Computed values

VPt3SSe7 [Pm], neutral Se vacancy (site 6 of 7), 24-atom cell by r²SCAN+D3(BJ) => N(E) within ~0.4 eV of EF 0.251 states/eV per atom, spin polarization around the Fermi energy 30.42 %, total spin magnetic moment of the cell 2.574 Bohr magnetons, largest single-site spin moment (m_max) 1.448 Bohr magnetons
Y2Ni7 [R-3m] by DFT (r2SCAN) => N(E) within ~0.4 eV of EF 0.848 states/eV per atom, spin polarization around the Fermi energy -35.75 %, largest single-site spin moment (m_max) 0.470 Bohr magnetons; vs experimental value: ordered moment = 0.06 μB (polycrystal, for Ni, 4 K, SQUID magnetisation at 50 kOe)
tetragonal Sc5Ru4Ga [P4/mmm, No. 123] by r²SCAN-L => N(E) within ~0.4 eV of EF 0.693 states/eV per atom
Mg9Si5 [P63/m], Ga substituting for Si (site 2 of 3), 1 in 10 by optPBE-vdW => N(E) within ~0.4 eV of EF 0.216 states/eV per atom
RuIrNi2Al4 [R-3m], Pt substituting for Ir, 1 in 4 by DFT (r2SCAN) => N(E) within ~0.4 eV of EF 0.468 states/eV per atom
monoclinic Sn6GeSi5 [Pm, No. 6] by DFT (PBEsol) => N(E) within ~0.4 eV of EF 0.095 states/eV per atom
trigonal ordered Hf1.5Zr0.5N [P-3m1, No. 164], Zr-site W, 1 out of 6 by DFT (PBEsol) => N(E) within ~0.4 eV of EF 0.646 states/eV per atom
tetragonal TiIrAl5 [P4/mmm, No. 123], Ir-site Ag, 1 out of 4 by r²SCAN+SOC => N(E) within ~0.4 eV of EF 0.427 states/eV per atom